K2BiScTe4 (P2/c) by hybrid DFT (HSE06) -> formation energy -1.06 eV/atom
cubic perovskite SrCrO3 (Pm-3m) by r²SCAN+U -> volume 11.1 Å³/atom
Lu4P2S3 (Cm, no. 8) by DFT (r2SCAN) -> shear modulus 48 GPa, Young's modulus 116 GPa
La2GaGe2 (Cmcm, no. 63) by DFT (LDA) -> volume 23.3 Å³/atom
ZrB6O9Te2 (P321, no. 150) by r²SCAN+rVV10 -> formation energy -2.26 eV/atom
CuCl2 (P2_1/c, no. 14) by DFT (r2SCAN) -> density 3.73 g/cm³, energy above competing phases 80 meV/atom, cohesive energy 2.84 eV/atom; vs experiment: CuCl2 (C2/m): cohesive energy 2.85 eV per atom (heats of formation); CuCl2 (phase not stated): density 3.4 g/cm³ (monoclinic)
Ag2PS3 (C2/m, no. 12) by r²SCANh -> volume 23.1 Å³/atom; vs experiment: Ag2PS3 (P212121): volume 20.21 Å³/atom (diffraction)
AlHfTaO6 (P42nm) by DFT-PBE -> density 7.87 g/cm³, energy above competing phases 53 meV/atom, cohesive energy 7.13 eV/atom
Y2SbS3I3 (P2_1/m, no. 11) by r²SCAN+D4 -> formation energy -1.48 eV/atom
AuPS4 (C2/c, no. 15) by r²SCAN+rVV10 -> calculated band gap 1.45 eV
Si(BO3)Cl (Pc) by vdW-DF-cx -> formation energy -2.34 eV/atom
LiTiF4 (I41/a) by DFT (r2SCAN) -> formation energy -3.48 eV/atom
TlBiF6 (Fm-3m, no. 225) by hybrid DFT (HSE06) -> calculated band gap 3.26 eV
Ni10Si3O16 (R-3m, no. 166) by r²SCAN+U -> bulk modulus 208 GPa
BaHfCl6 (R-3, no. 148) by r²SCAN+rVV10 -> net magnetic moment 0.00 μB/atom
Rb2LiYF6 (Fm-3m, no. 225) by DD-RSH-CAM with spin-orbit coupling -> calculated excess of the least direct gap over the band gap by DD-RSH-CAM 0.00 eV